Computed values

Ni2CuAl (space group Pmmm) | LAK | formation energy -0.29 eV/atom; vs experimental value: Ni2CuAl (alloy, Pm-3m): formation enthalpy = -155.6 kJ/mol (high-temperature direct reaction calorimetry)
SrAs2O6 (space group P-31m) | r2SCAN | formation energy -1.94 eV/atom
Mg2Sn4S5Se (space group Pmm2) | vdW-DF | formation energy -0.86 eV/atom
Sr2CdI6 (space group C2/m) | LDA (remark: doubtful: it includes the strain energy of another functional's geometry) | formation energy -1.63 eV/atom
SnHg3Se2Te2 (space group Fmm2) | MACE-MPA-0 (machine-learned potential) | formation energy -0.14 eV/atom
Li4NI (space group R-3m) | PET-MAD-S 1.6 (machine-learned potential) | formation energy -0.78 eV/atom
Zr3SiO (space group Cmcm) | r2SCAN | formation energy -1.65 eV/atom
Ti2CN (space group Pmma) | r2SCAN | formation energy -1.32 eV/atom
Li2InGaTe4 (space group I-4) | TPSS (remark: doubtful: it includes the strain energy of another functional's geometry) | formation energy -0.64 eV/atom
Pt2ZnGa2 (space group P-3m1) | optB88-vdW (remark: doubtful: it includes the strain energy of another functional's geometry) | formation energy -0.51 eV/atom
LaAuCu2 (space group R3m) | PBEsol | formation energy -0.32 eV/atom
ZrWN2 (space group P-6) | SCAN+rVV10 (remark: doubtful: it includes the strain energy of another functional's geometry) | formation energy -1.18 eV/atom
InGa2N2As (space group Imm2) | MACE-MPA-0 (machine-learned potential) (remark: doubtful: it relaxed to a cell whose proportions differ from the given one's by over 8%) | formation energy -0.13 eV/atom
Mg4SiGeO8 (space group F-43m) | RPA@r2SCAN | formation energy -2.87 eV/atom
Na3Ba3P2Sb (space group P-62m) | AM05 | formation energy -0.78 eV/atom
ScNiGa (space group P6_3/mmc) | PET-OMat-S (machine-learned potential) | formation energy -0.63 eV/atom